At the DFT (LDA) level, CoPdB2 in P21/c (+2% uniaxial strain along [010]) shows a calculated band-gap energy of 0.00 eV.
At the hybrid DFT (HSE06) level, Au3 Bi4 La3 in I-43d, no. 220 (1 GPa) shows a calculated band-gap energy of 0.78 eV.
According to DFT (r2SCAN), Au1 Pd2 Sn1 in P4/mmm, no. 123 has a V/N of 16.9 Å³ per atom.
At the DFT (PBEsol) level, N5 Sc4 Zr1 in I4/m, no. 87 shows a K0 of 226 GPa.
According to DFT (PBEsol), CuV2O6 (copper metavanadate) in P-1, no. 2 (+2% strain along the [001] axis, no transverse cell relaxation) (remark: doubtful) has an electron effective mass of 3.07 m_e.
At the DFT (r2SCAN) level, Co1 Cu2 in P-3m1, no. 164 (-1.5% isotropic strain within the (0001) plane) shows a N(E) within ~0.2 eV of EF of 0.522 states/eV per atom, a ⟨vF⟩ of 5.520 10⁵ m/s, a spin polarisation near the Fermi level of -50.41 % and a maximum local spin moment of 1.932 μB.
At the DFT (PBEsol) level, Fe5 Nb4 Sc1 in P4/mmm, no. 123 (-1.2% [100] uniaxial strain) shows a net magnetic moment μ of 0.29 μB per atom.
At the DD-PBE0 level, Hf2N2Se in P63/mmc (+1.6% biaxial strain in the (0001) plane) shows a calculated band-gap energy of 1.23 eV.
According to hybrid DFT (HSE06), Pb4 S1 Se1 Te2 in Imma, no. 74 (Imma ordering, 62% unlike pairs) has a formation enthalpy of -0.48 eV atom⁻¹.
At the TASK level, Ge2 O6 Ti1 in P-31m, no. 162 (using the ZrGe2O6 cell parameters) (remark: doubtful) shows an electron effective mass of 1.92 m_e.
According to PET-OMAD-S (machine-learned potential), In3 Li1 Rh2 Y3 in P-62m, no. 189 has a K0 of 78 GPa.
At the HSE06+D3 level, S5 Te1 Ti1 W2 in Cm, no. 8 (+1% isotropic strain within the (001) plane) shows a calculated Eg^dir of 0.892 eV, a strain energy per atom of 1.159 meV/atom and an average in-plane stress (tensile positive) of 1.084 GPa.
According to SCAN, Cd3SnS3Te in Amm2 (on the lattice of Pb3SnS3Te) has a calculated Eg^dir of 0.751 eV.
At the hybrid DFT (HSE06) level, C3 Hf5 Si1 Ta1 in P3m1, no. 156 shows a calculated band-gap energy of 0.00 eV.
At the PET-OMAD-S (machine-learned potential) level, ordered Ba0.25Ca0.75Se in Imma, no. 74 shows a V/N of 28.1 Å³ per atom.
According to PBEsol+D3, Ca1 F2 I2 Rb2 in I4/mmm, no. 139 has a Debye temperature from elastic constants of 207.2 K.
Experimentally, SiSe2 (Ibam) has a formation enthalpy of -180 kJ/mol (298 K, thermochemical tables). According to rVV10, SiSe2 in C2221 has a formation enthalpy of -0.24 eV atom⁻¹.
According to DFT (r2SCAN), Sn3 Ti5 in P63/mcm, no. 193 has a N(E) within ~0.4 eV of EF of 0.843 states/eV per atom.
At the MN12-SX level, Au1 Co1 In1 Sb1 in P2/m, no. 10 shows a calculated band-gap energy of 0.00 eV.
At the MACE-MPA-0 (machine-learned potential) level, Ag1 Al3 Ni1 Pt1 Zr3 in P-62m, no. 189 shows a V/N of 17.7 Å³ per atom.
At the PET-OMat-S (machine-learned potential) level, Cs1 La1 Se2 in R-3m, no. 166 shows a K0 of 30 GPa.
According to LMBJ, As4 Ca1 Mg5 in P-3m1, no. 164 (+1% isotropic strain within the (0001) plane) has an electron effective mass of 0.43 m_e.
According to MACE-MPA-0 (machine-learned potential), Ir1 Mg1 Rh1 Zr1 in P-42m, no. 111 has a formation enthalpy of -0.74 eV atom⁻¹.
At the DFT (PBEsol) level, Co4 Ir1 Ta1 in F-43m, no. 216 (+0.75% isotropic strain within the (001) plane) shows a strain energy per atom of 1.599 meV/atom and an average in-plane stress (tensile positive) of 3.069 GPa.
At the hybrid DFT (HSE06) level, CSe2 (carbon diselenide) in P63/mmc, no. 194 (4 GPa) shows a N(E) within ~0.4 eV of EF of 0.467 states/eV per atom.
According to DFT (r2SCAN), As2 Cr3 O2 Pb2 in I-4m2, no. 119 has a N(E) within ~0.2 eV of EF of 0.369 states/eV per atom, a spin polarisation near the Fermi level of 27.51 % and a maximum local spin moment of 3.531 μB.
At the DFT (r2SCAN) level, Li2 Na1 S6 Y3 in C2/m, no. 12 shows a calculated Eg^dir of 2.945 eV.
At the HSEsol level, Cu1 Fe1 S3 in R-3, no. 148 shows a maximum local spin moment of 2.072 μB.
In experiments on unstrained B2 Ce1 Co3 (P6/mmm), a = 5.057 Å (298 K). At the DFT (r2SCAN) level, B2 Ce1 Co3 in P6/mmm, no. 191 (+2% isotropic strain within the (0001) plane) shows a unit-cell edge length a of 5.121 Å, a c-axis length of 2.912 Å, a calculated density of 8.502 g cm⁻³, an average nearest-neighbor distance of 2.214 Å, a distance from boron to the closest atom in its first coordination shell of 2.075 Å and a longest B bond length in the first coordination shell of 2.075 Å.
According to TM, La2 Si1 Zn1 in P4/mmm, no. 123 (remark: doubtful: it includes the strain energy of another functional's geometry) has a formation enthalpy of -0.47 eV atom⁻¹.
According to DFT (r2SCAN), Co2 Fe1 Zn1 in Fm-3m, no. 225 has an elastic stiffness constant C12 of 165.3 GPa, an elastic stiffness constant C44 of 149.4 GPa, a maximum local spin moment of 2.887 μB and a VRH Poisson's ratio of 0.325.
At the hybrid DFT (HSE06) level, HgZnSe2 in Cm (-1.5% uniaxial strain along [11-20]) shows a longest Se bond length in the first coordination shell of 2.644 Å and a mean lateral strain ε_lat of 0.476 %.